Compound & Symmetry & System & Theory & Remark & Result & measured \\
\hline
CuPtAsS2 & Cmc21 & electrons & HSE06+SOC & - & max. power factor/τ (T = 300 K) 13 ×10¹⁰ W/(m K² s); max. power factor/τ (T = 600 K) 38 ×10¹⁰ W/(m K² s); max. power factor/τ (T = 900 K) 62 ×10¹⁰ W/(m K² s) & - \\
L12 NbRu3 & Pm-3m & Nb 3d core level, reference: niobium, in space group 229 & DFT (r2SCAN) & - & XPS binding energy referenced to E$_{F}$ 203.21 eV; core-level shift 0.91 eV; initial-state contribution to the core-level shift 0.75 eV; core-hole screening contribution to the binding energy shift 0.16 eV & - \\
orthorhombic PtGe & - & - & DFT (r2SCAN) & - & V/N 16.4 Å^3/atom & volume 16.08 Å³/atom (diffraction) \\
YScSe$_{3}$ & Pnma, no. 62 & calculated at 300 K & DFT (r2SCAN) & - & cutoff frequency for 50% of the phonon heat transport 47 cm⁻¹; cutoff frequency for 90% of the phonon heat transport 166 cm⁻¹ & - \\
Ta2Mo2O11 & R-3m & electrons & r2SCAN+SOC & - & highest power factor normalised by the relaxation time at 600 K with a Seebeck coefficient of magnitude no less than 100 microvolts per K 11 ×10¹⁰ W/(m K² s) & - \\
LiHoP4O12 & C2/c & at 600 K & DFT (r2SCAN) & - & cutoff frequency for 50% of the phonon heat transport 57 cm⁻¹; cutoff frequency for 90% of the phonon heat transport 534 cm⁻¹ & - \\
Cs2Ti(IO3)6 & R-3 & - & DFT (r2SCAN) & - & 1D u$_{rms}$(Cs) at 298 K 0.128 Å; 1D u$_{rms}$(Ti) at 298 K 0.101 Å; 1D u$_{rms}$(I) at 298 K 0.103 Å; 1D u$_{rms}$(O) at 298 K 0.140 Å & - \\
Ba2Cu2P2Te2O13 & C2/c & - & DFT (r2SCAN) & - & high-frequency edge of the phonon DOS 1112 cm⁻¹; average phonon frequency 390 cm⁻¹; Debye temperature θ$_{D}$ from the average phonon frequency 749 K; widest phononic band gap 172 cm⁻¹; zero-point vibrational energy (ZPVE) 72.6 meV per atom; constant-volume specific heat capacity at 298 K 0.414 J g⁻¹ K⁻¹ & - \\
ScNbO4 & C2/m & - & DFT (r2SCAN) & - & Fröhlich coupling constant α for electrons 2.57; electron polaron stabilization energy 219 meV; e⁻ polaron eff. mass 1.9 m₀; Fröhlich polaron coupling constant for holes 7.98; average ħω_LO 82 meV & - \\
Ba$_{2}$Sr$_{2}$Bi$_{2}$S & I4/mmm, no. 139 & hole carriers & HSE06+SOC & - & S (900 K, doping 1e+18 cm⁻³) 166 μV K⁻¹; S (900 K, doping 1e+19 cm⁻³) 362 μV K⁻¹; S (900 K, doping 1e+20 cm⁻³) 188 μV K⁻¹; S (900 K, doping 1e+21 cm⁻³) 52 μV K⁻¹ & - \\
K$_{4}$Be$_{3}$O$_{5}$ & C2/c, no. 15 & hole carriers & r2SCAN+SOC & The holes are so heavy that they may hop rather than move in bands, which the calculation assumes & S (300 K, doping 1e+18 cm⁻³) 781 μV K⁻¹; S (300 K, doping 1e+19 cm⁻³) 583 μV K⁻¹; S (300 K, doping 1e+20 cm⁻³) 384 μV K⁻¹; S (300 K, doping 1e+21 cm⁻³) 187 μV K⁻¹ & - \\
SrCa$_{4}$P$_{8}$ & C2/m, no. 12 & - & DFT (r2SCAN) & - & r.m.s. amplitude of vibration of strontium parallel to the a axis at 298 K 0.104 Å; b-axis RMS displacement of Sr at 298 K 0.090 Å; rms displacement of Sr along c at 298 K 0.112 Å; r.m.s. amplitude of vibration of calcium parallel to the a axis at 298 K 0.096 Å; b-axis RMS displacement of Ca at 298 K 0.096 Å; rms displacement of Ca along c at 298 K 0.097 Å & - \\